Computed values

- ordered In₀.₂₅Ga₀.₇₅As (Cm, no. 8), biaxially strained by +0.8% in the (100) plane: PBE theoretical bandgap 0.00 eV; vs measured: In0.25Ga0.75As (alloy, F-43m): band gap = 1.18 eV (film, strained on GaAs, optical measurement)
- In3GaP4 (P-43m), +1.2% biaxial strain in the (111) plane: PBE theoretical bandgap 0.45 eV; vs measured: In0.75Ga0.25P (P63mc): band gap = 1.6 eV (nanostructure, 10 K, photoluminescence assigned to band-to-band emission)
- ordered Mg₀.₅Cd₀.₅S (P3m1, no. 156), P = 2 GPa: HSE06 theoretical bandgap 3.32 eV
- PdNiSi (P3m1, no. 156): PBE theoretical bandgap 0.00 eV
- Sr₂In₂AlPb (P3m1, no. 156), uniaxially strained by +2.4% along [1-100]: PBE theoretical bandgap 0.00 eV
- AgY₂Ge₂ (P4/mbm, no. 127): PBE theoretical bandgap 0.00 eV
- Ge₃SSeTe (P3m1, no. 156), ε_biax = -2.25% in the (11-20) plane, all other strains zero: HSE06@PBE (remark: doubtful: the k-points may have missed a band edge, or a crossing of bands) theoretical bandgap 0.51 eV
- ZrNb2MoN4 (P-3m1): LDA theoretical bandgap 0.00 eV
- TiO2 (P3221): HSE06 theoretical bandgap 5.11 eV; vs measured: TiO2 (TiO2(B)): band gap = 3.0 eV (n-type)
- Zn5S3Se2 (R3m): PBEsol+U theoretical bandgap 1.45 eV
- Li2Nb4O11 (C2/m), at 9 GPa: HSE06 theoretical bandgap 4.04 eV
- ordered In₀.₂₅Al₀.₇₅As (P-43m, no. 215), uniaxially strained by +1.5% along [001]: B3LYP theoretical bandgap 2.33 eV
- hafnium germanate (HfGeO₄) (P-4m2, no. 115): PBE theoretical bandgap 1.19 eV
- ordered Sn₀.₅Ge₀.₅O₂ (Cmmm, no. 65), uniaxially strained by +1.2% along [010]: HSE06@PBE theoretical bandgap 2.74 eV
- CuPt-ordered Ga₀.₅Al₀.₅As (R3m, no. 160), ε_biax = +2% in the (0001) plane, all other strains zero: HSE06@PBE theoretical bandgap 0.94 eV
- zinc germanium nitride (ZnGeN₂) (R3m, no. 160), uniaxially strained by -2% along [0001]: PBEsol theoretical bandgap 0.00 eV; vs measured: unstrained ZnGeN2 (Pna21): band gap = 3.4 eV (photoluminescence)
- lanthanum scandate (LaScO₃) (R-3c, no. 167), P = 4 GPa: PBE theoretical bandgap 4.12 eV; vs measured: LaScO3 (Pnma) at ambient pressure: band gap = 6.0 eV (onset of optical conductivity)
- delta-AuSn (P63/mmc): PBEsol theoretical bandgap 0.00 eV; vs measured: band gap = 0 eV (B8_1, a metal, no gap)
- ZrSiC₂ (P6₃mc, no. 186), biaxially strained by +2.4% in the (0001) plane: PBE theoretical bandgap 0.99 eV
- 6H-SiC (P63mc), started as P63mc (form 2): HSE03 theoretical bandgap 2.71 eV; vs measured: band gap = 3.0 eV (6H, 300 K)
- HfSnO₄ (Cmmm, no. 65), uniaxially strained by -2.4% along [001]: WC theoretical bandgap 2.40 eV
- Sn₂Pt₂S₇Se (Cm, no. 8): PBE theoretical bandgap 0.72 eV
- MgTaNbO₆ (P4₂nm, no. 102), ε_biax = +2.25% in the (001) plane, all other strains zero: PBEsol theoretical bandgap 2.38 eV
- PbSnSTe (R3m, no. 160), biaxially strained by +2.4% in the (0001) plane: PBEsol theoretical bandgap 0.00 eV